| Formula | Symmetry | Case | Method | Remark | Result | expt. |
|---|---|---|---|---|---|---|
| ordered CuAlS1.5Se0.5 | C2, monoclinic | cobalt replacing copper, 1 in 8 | DFT-PBEsol | - | substitution energy 1.12 eV | - |
| Cs2HgBr | Cmcm | (001) surface, 5.2 Å film | PET-MAD-S 1.6 (machine-learned potential) | - | γ_surf 0.20 J/m2 | - |
| LaNiO3 | Imma | Zn substituting for Ni, 1 in 8 | BEEF-vdW | doubtful: the result may owe much to the strain of another method's geometry | M_tot per cell 3.351 μ_B; largest single-site spin moment (m_max) 0.815 μ_B | - |
| Hf3PdNiSi3 | Amm2, orthorhombic | neutral silicon-on-palladium antisite, 48-atom cell | TM | - | density of electronic states g(E) within roughly 0.4 eV on either side of the Fermi level 0.426 states/eV per atom | - |
| Hf2Ta4C5 | C2/m | N substituting for C (next to 6 Hf), 1 in 15 | DFT-r2SCAN | - | substitution energy -1.52 eV | - |
| Ni3Cu7 | C2/m, monoclinic | (010)-oriented surface, 5.3 Å film | DFT (LDA) | - | density of electronic states g(E) within roughly 0.2 eV on either side of the Fermi level 1.078 states/eV per atom | - |
| Y3CuGeS7 | P63, hexagonal | selenium replacing sulfur (site 2 of 3), 1 in 28 | EV93 | - | calculated width of the largest electronic gap close to E_F 2.052 eV; calculated energy gap between occupied and unoccupied states 2.052 eV | undoped Y3CuGeS7 (hexagonal, P63): band gap = 2.12 eV (approximate value) |
| BaScCuTe3 | Cmcm, orthorhombic | lead replacing barium, 1 in 6 | HISS | - | calculated width of the largest electronic gap close to E_F 1.252 eV; calculated energy gap between occupied and unoccupied states 1.252 eV | - |
| WFeIr6 | P4/mmm, tetragonal | neutral tungsten vacancy defect, 32-atom cell, from the pure elements | MACE-MPA-0 (machine-learned potential) | - | defect formation energy 3.43 eV | - |
| TaAu4 | C2/m, monoclinic | - | r²SCAN+SOC | - | density of electronic states g(E) within roughly 0.4 eV on either side of the Fermi level 0.604 states/eV per atom | - |
| TiTaFeCo | F-43m | (110) surface, 6.3 Å film | r²SCAN+rVV10 | doubtful | work function 4.48 eV | - |
| Au4Cu5Zn | C2/m, monoclinic | - | PET-OMAD-S (machine-learned potential) | - | formation energy from the elements -0.09 eV atom⁻¹ | - |
| La7Zr | Fm-3m, cubic | calcium replacing lanthanum (next to 12 La), 1 in 28 | DFT-PBEsol | doubtful | substitution energy 0.33 eV | - |
| HfIr3Ge4 | Pm, monoclinic | - | DFT-r2SCAN | - | calculated band gap 0.00 eV | - |
| ZnTe (zinc telluride) | P6422, hexagonal | rhenium replacing zinc, 1 in 12 | DFT-HSE06 | - | calculated width of the largest electronic gap close to E_F 0.633 eV; calculated energy gap between occupied and unoccupied states 0.633 eV; M_tot per cell 1 μ_B; largest single-site spin moment (m_max) 0.853 μ_B | undoped ZnTe (F-43m): band gap = 2.26 eV (298 K) |
| Nb2CN | Cmc21, orthorhombic | arsenic replacing nitrogen, 1 in 8 | DFT-PBEsol | - | density of electronic states g(E) within roughly 0.4 eV on either side of the Fermi level 0.533 states/eV per atom | - |
| Hf3Ti3Si4 | Amm2 | - | DFT-HSE06 | - | calculated band gap 0.00 eV | - |
| TiAl (titanium monoaluminide) | I41/amd, tetragonal | - | DFT-PBEsol | - | formation energy from the elements -0.38 eV atom⁻¹ | TiAl (δ): formation enthalpy = -73.9 kJ/mol |
| SrPdSb | - | thin (11-20)-oriented layer, about 9 Å thick (on the ordered crystal's own axes), with As for the outermost Sb | DFT-r2SCAN | - | work function 3.59 eV | - |
| Li2B2SeS3 | C2 | - | DFT-PBEsol | - | bulk modulus B 68 GPa | - |
| Pt4Cu3 | R3, rhombohedral | neutral platinum vacancy defect (site 2 of 2), 28-atom cell, Cu-rich | PET-OMat-S (machine-learned potential) | - | defect formation energy 1.04 eV | - |
| Ru3GeSi2 | P4/mmm, tetragonal | (110)-oriented surface, 6.2 Å film | DFT-PBEsol | - | density of electronic states g(E) within roughly 0.2 eV on either side of the Fermi level 0.670 states/eV per atom | - |
| GeSb2Se4 | Cm, monoclinic | - | rev-vdW-DF2 | doubtful: the gap is so narrow that the bands may be inverted | orientationally averaged effective hole mass (harmonic average) 0.163 m_0 | - |
| Heusler Ni2CuSb | - | neutral nickel vacancy defect, 32-atom cell, from the pure elements | DFT (LDA) | doubtful: it includes the strain energy of another functional's geometry | defect formation energy 0.24 eV | - |
| ScGeSe3 | Cmc21 | sheet, 1 layer | DFT-r2SCAN | - | density of electronic states g(E) within roughly 0.2 eV on either side of the Fermi level 0.233 states/eV per atom | - |
| LiCaGaF6 | P312, trigonal | neutral fluorine vacancy defect, 27-atom cell | vdW-DF-cx | - | M_tot per cell 1 μ_B; largest single-site spin moment (m_max) 0.497 μ_B | - |
| Ta2VMn2Co | Cmcm, orthorhombic | - | GAM | - | formation energy from the elements -0.02 eV atom⁻¹ | - |
| Co2PdNi6 | C2/m | - | DFT-PBEsol | - | density of electronic states g(E) within roughly 0.4 eV on either side of the Fermi level 1.291 states/eV per atom; near-E_F spin polarization -67.32 %; largest single-site spin moment (m_max) 1.803 μ_B | - |
| VGeO4 | I41md, tetragonal | (110)-oriented surface, 6.6 Å film | DFT-r2SCAN | - | CBM depth below vacuum 5.70 eV | - |
| B2 VRu | - | cobalt replacing vanadium, 1 in 16 | DFT-r2SCAN | doubtful: the cells may be in different spin or electronic states, so their differences needn't come from the stated change | density of electronic states g(E) within roughly 0.4 eV on either side of the Fermi level 1.020 states/eV per atom | - |
| LuFe4Cu3O12 | Im-3 | - | DFT-r2SCAN | doubtful | lattice parameter a 7.265 Å | a = 7.303 Å (300 K, diffraction) |
| Ca9In4 | I4/m | (101) surface, 9.8 Å film | DFT-r2SCAN | - | work function 2.58 eV | - |